Formula & Symmetry & Case & Functional & Remark & Result & measured \\
\hline
Al2SbAs & No. 115 & - & r2SCAN+rVV10 & - & bulk modulus 66 GPa & - \\
Sr2NdBiO6 & P21/c & - & r²SCAN & - & volume 16 Å³ per atom & volume 15.40 Å³/atom (diffraction) \\
YMg2In3 & No. 123 & spin-orbit: if heavy & anisotropic Eliashberg theory in r2SCAN & - & superconducting temperature by anisotropic Eliashberg theory in r2SCAN, with any correction for spin-orbit coupling 0.2 K & - \\
MgGa2GeN4 & No. 121 & - & r2SCAN+rVV10 & - & net moment 0.0 μB per atom & - \\
Sm2Dy3Ga4 & No. 14 & - & r²SCAN & - & volume 25 Å³ per atom & - \\
barium magnesium niobium oxide (Ba3MgNb2O9) & No. 164 & - & r2SCANh & - & net moment 0.0 μB per atom & - \\
MgMn2 & P63/mmc & - & r²SCAN & - & net moment 0.0 μB per atom & - \\
Ca2In2S5 & No. 164 & - & r²SCAN & - & volume 26 Å³ per atom & - \\
Sr3ZnON2 & No. 123 & - & AMSET without the carriers' screening of phonons (r2SCAN's bands fitted to HSE06's, with spin-orbit coupling) & - & mobility of holes at 600 K by AMSET 3 cm²/(V s); peak power factor with holes at 600 K by AMSET 3.9 μW/(cm K²); Seebeck coefficient with 10¹⁹ holes per cm³ at 600 K by AMSET 427 μV/K; peak figure of merit with holes at 600 K for an assumed lattice 0.19; mobility of holes at 600 K by AMSET along the second-best axis 4 cm²/(V s); rate at which polar phonons scatter holes in the pure crystal at 600 K 527.8 per ps & - \\
YAl2N3 & No. 36 & - & G0W0 with spin-orbit coupling & - & computed band gap 3.9 eV & - \\
WMn3B4 & No. 6 & - & r²SCAN & - & energy of formation -0.4 eV per atom & - \\
Sr2Si5N8 & Pmn21 & - & r2SCAN+rVV10 & - & density 3.93 g/cm³; energy above competing phases -52 meV/atom; cohesive energy 5.88 eV/atom & - \\
YHf2N3 & No. 164 & - & r²SCAN & - & energy of formation -2.0 eV per atom & - \\
cubic barium metastannate & - & - & Boltzmann equation in r2SCAN & - & share of the lattice thermal conductivity that is tunnelling between modes at 300 K by the Boltzmann equation in r2SCAN 3.55 %; ratio of the best direction's lattice thermal conductivity to the worst's at 300 K by the Boltzmann equation in r2SCAN 1.00; lattice thermal conductivity in its worst direction at 300 K by the Boltzmann equation in r2SCAN 8.42 W/(m K); mean width of the phonons, as a share of their frequency, at 300 K by the Boltzmann equation in r2SCAN 2.28 %; mean lattice thermal conductivity in r2SCAN at 300 K 8.42 W/(m K) & thermal conductivity 9.7 W/(m K) (polycrystal, 95% dense, 295 K, from thermal diffusivity and heat capacity) \\
ZrGe2 & Cmcm & - & isotropic Eliashberg theory in PBEsol & - & superconducting temperature by isotropic Eliashberg theory 0.0 K & superconducting temperature 0.3 K (oC12 (ZrSi2)) \\
HgGa2Se2 & No. 166 & - & HSE & - & computed least direct gap 1.72 eV; computed band gap with spin-orbit coupling 1.68 eV & - \\
MnTi2S6 & No. 162 & - & r²SCAN & - & bulk modulus 28 GPa & - \\
silver thioaluminate (AgAlS2) & No. 156 & - & r²SCAN & - & density 4.50 g/cm³; energy above competing phases 74 meV/atom; cohesive energy 3.93 eV/atom & AgAlS2 (chalcopyrite, I-42d): density 3.94 g/cm³ \\
LuPt2Si2 & No. 139 & - & r2SCAN, for the best-conducting or the mean polarisation & above a zero of ε1 at 2.92 eV that is too damped to count & energy of the lowest plasmon for the best-conducting or the mean polarisation 17.06 eV & - \\
GeSbSe & C2/m & (100) surface & r2SCAN+rVV10 & - & ionization potential 4.8 eV & - \\
CuTaO3(110) slab & No. 12 & - & r²SCAN & - & ionization potential 5.0 eV & - \\
CaAg2O4 & No. 88 & - & r2SCAN, harmonic & - & top of the phonon spectrum by r2SCAN 651 cm⁻¹; lowest phonon among the waves that double the cell (negative if imaginary) by r2SCAN 84 cm⁻¹; ratio of the lowest phonon gap's upper edge to its lower (1 if there is no gap) by r2SCAN 1.16; root-mean-square displacement of Ag along one axis at 0 K by r2SCAN 0.0329 Å; mean frequency of Ag's vibrations by r2SCAN 205 cm⁻¹; mean force constant of Ag by r2SCAN 401 N/m & - \\
Fe5Ga3(111) slab & No. 65 & - & r²SCAN & - & surface energy 1.7 J/m² & - \\
GdMoO4F & P21/c & - & r2SCAN+U & without scattering by spins & lattice thermal conductivity along a at 300 K by the Boltzmann equation in r2SCAN+U 2.10 W/(m K); lattice thermal conductivity along b at 300 K by the Boltzmann equation in r2SCAN+U 1.86 W/(m K); lattice thermal conductivity along c at 300 K by the Boltzmann equation in r2SCAN+U 2.45 W/(m K); lattice thermal conductivity in its best direction at 300 K by the Boltzmann equation in r2SCAN+U 2.45 W/(m K); mean lattice thermal conductivity with one isotope of each element at 300 K by the Boltzmann equation in r2SCAN+U 2.12 W/(m K) & - \\
Mo3Cr2MnB4 & No. 38 & - & r²SCAN & - & density 7.95 g/cm³; energy above competing phases 59 meV/atom; cohesive energy 5.57 eV/atom; states at Fermi level 0.44 per eV per atom & - \\
Zr2TlC & P63/mmc & - & r²SCAN & - & bulk modulus 125 GPa & - \\
In2GeS & No. 122 & - & r2SCANh & - & computed band gap 0.8 eV & - \\
inverse perovskite La3SnN & - & - & r2SCAN+rVV10 & - & net moment 0.0 μB per atom & - \\
HgBeS2 & No. 122 & - & r2SCAN, of the electrons alone, at long wavelengths & - & birefringence 0.151; refractive index 2.584 & - \\
BaFe(PO4)F2 & No. 14 & - & r2SCAN+U & - & computed least direct gap 2.54 eV & - \\
pyrochlore gadolinium ruthenate & - & - & r2SCAN with the gap of HSE06, with independent particles & - & film's extinction coefficient k at 365 nm 0.77; film's refractive index n at 365 nm 2.70 & - \\
La2SnO5 & No. 62 & - & HSE & - & computed band gap 4.6 eV & - \\